Simulation summary

At the r2SCAN level, Bi2S3 (P31c, no. 159) (biaxial ε∥ = +1.6%, (0001) plane) shows a mean atomic volume of 27.5 Å3/atom. Experimentally, unstrained Bi2S3 (Pnma) has a volume of 25.35 Å³/atom (diffraction). At the PET-OMat-S+D3(BJ) (machine-learned potential) level, ClCs2F5NaV (I4mm, no. 107) shows an elastic constant C11 of 64.15 GPa, an elastic constant C12 of 4.44 GPa, an elastic constant C13 of 17.11 GPa, an elastic constant C33 of 71.15 GPa and an elastic constant C44 of 5.87 GPa. According to PET-OMat-S (machine-learned potential), BaAuCu2 (R-3m) (remark: without LO-TO splitting) has a top zone-centre optical mode of 166 cm⁻¹. According to vdW-DF2, GeRh2SiSr2 (P4mm, no. 99) has a DOS near EF (about ±0.2 eV) of 0.549 states/eV per atom. At the LDA level, BaCrO4 (I41/a, no. 88) (remark: doubtful: the result may have an error that comes from the set-up or the analysis) shows a me* of 2.35 m0. According to PET-OMat-S (machine-learned potential), Co4Ga3V (Cmmm, no. 65) (Cmmm configuration, 42% heteroatomic pairs) has an incompressibility of 168 GPa. According to HSE06, La4O8Pt (Cmmm, no. 65) (at the lattice parameters of La4NiO8) has a me* of 0.50 m0. According to rev-vdW-DF2, CaHf2O6Sr (P4/mmm, no. 123) (at the lattice parameters of SrPbHf2O6) has a calculated direct band gap of 4.037 eV.